We ran optB88-vdW on PbAg<sub>2</sub>GeTe<sub>4</sub> [Ama2] ((001) biaxial strain, ε = -1.6%) and found that its orientationally averaged effective hole mass (harmonic average) is 0.226 m_0.
We ran GFN1-xTB (tight binding) on NiCoSi<sub>4</sub> [R-3m] (-2.4% biaxial strain parallel to (11-20), zero out-of-plane strain) and found that its total energy per atom referenced to zero strain is 14.99 meV atom⁻¹ and its mean in-plane normal stress in the tension-positive convention is -7.731 GPa.
We ran optB88-vdW on B2 CuSc [Pm-3m] and found that its atomic volume is 17 Å³/atom. Experimentally, CuSc (Pm-3m) has a volume of 17.26 Å³/atom (diffraction).
When CoWGe [P-62m] ((10-10) biaxial strain, ε = -3%) is calculated with DFT (PBEsol), the length of lattice vector c is 3.708 Å, the mass density is 13.57 g/cc, the mean distance to the closest neighbouring atom is 2.363 Å, the shortest W nearest-neighbour distance is 2.487 Å, the longest W–X distance (X = first-shell neighbor) is 3.241 Å and the lattice strain perpendicular to the (10-10) planes is 3.633 %.